crystal & symmetry & case & method & computed widest band gap in the vicinity of the Fermi level [eV] & computed HOMO-LUMO gap [eV] & measured \\
\hline
orthorhombic AgCNS & - & magnesium-for-silver substitution (Mg$_{Ag}$), 1 out of 8 & DFT (r2SCAN) & 1.127 & 0.598 & AgCNS (C2/c): band gap 3.4 eV (powder, nanostructure, diffuse reflectance) \\
beta-cristobalite SiO$_{2}$ & I$\bar{4}$2d & bismuth-for-silicon substitution (Bi$_{Si}$), 25% Bi doping & optB88-vdW & 3.996 & 0.464 & undoped SiO2 (hexagonal, P3121): band gap 8.9 eV (direct) \\
Sc3In3Ga2N8 & Cm & - & r2SCAN+rVV10 & 1.695 & 1.695 & - \\
O12 Sc6 W1 & R$\bar{3}$, #148 & Na replacing Sc, 16.7% Na doping & DFT-PBEsol & 2.694 & 0.157 & - \\